Computed values

Sc4YN5 (scandium yttrium nitride) (No. 12)
functional: SevenNet-l3i5+D3(BJ) (machine-learned potential)
remark: without LO-TO splitting
maximum zone-center phonon frequency (no LO-TO splitting): 621 cm-1

wurtzite InP (No. 186)
functional: r2SCAN+D4
remark: without LO-TO splitting
maximum zone-center phonon frequency (no LO-TO splitting): 336 cm-1
experimental value: InP (zinc blende, F-43m): highest zone-centre phonon = 305 cm⁻¹ (single crystal, 300 K, Raman scattering)

TiSi (Cmmm), -1.5% biaxial strain in the (001) plane
functional: PBE
remark: without LO-TO splitting
maximum zone-center phonon frequency (no LO-TO splitting): 353 cm-1

tetragonal PbTiO3 (P4mm)
functional: PBEsol
remark: without LO-TO splitting
maximum zone-center phonon frequency (no LO-TO splitting): 660 cm-1
experimental value: highest zone-centre phonon = 794 cm⁻¹ (tetragonal, single crystal, A1(LO3) mode, Raman)

GeSi7 (No. 160)
functional: PET-OMat-S (machine-learned potential)
remark: without LO-TO splitting
maximum zone-center phonon frequency (no LO-TO splitting): 497 cm-1

CuZn3O4 (copper zinc oxide) (No. 156)
functional: MACE-MPA-0 (machine-learned potential)
remark: without LO-TO splitting
maximum zone-center phonon frequency (no LO-TO splitting): 491 cm-1

GaSb (gallium antimonide)
functional: PW91
remark: without LO-TO splitting
maximum zone-center phonon frequency (no LO-TO splitting): 212 cm-1
experimental value: highest zone-centre phonon = 226 cm⁻¹ (by Raman scattering, on a bulk sample)

MoAl2 intermetallic (No. 123), +1.5% biaxial strain parallel to (001), zero out-of-plane strain
functional: PET-OMat-S (machine-learned potential)
remark: without LO-TO splitting
maximum zone-center phonon frequency (no LO-TO splitting): 358 cm-1

L10 FeNi (No. 123)
functional: PET-OMat-S (machine-learned potential)
remark: without LO-TO splitting
maximum zone-center phonon frequency (no LO-TO splitting): 284 cm-1

Pd4GeSi3 (R3)
functional: PET-OMat-S (machine-learned potential)
remark: without LO-TO splitting
maximum zone-center phonon frequency (no LO-TO splitting): 256 cm-1

rocksalt OZn (No. 225), under biaxial strain of -1% in the (110) plane
functional: PBE
remark: without LO-TO splitting
maximum zone-center phonon frequency (no LO-TO splitting): 244 cm-1
experimental value: OZn (P63mc): highest zone-centre phonon = 552 cm⁻¹ (the silent B1 mode, at 10 K, by inelastic neutron scattering, on a single crystal)

cubic HfO3Sr
functional: PBEsol
remark: without LO-TO splitting
maximum zone-center phonon frequency (no LO-TO splitting): 597 cm-1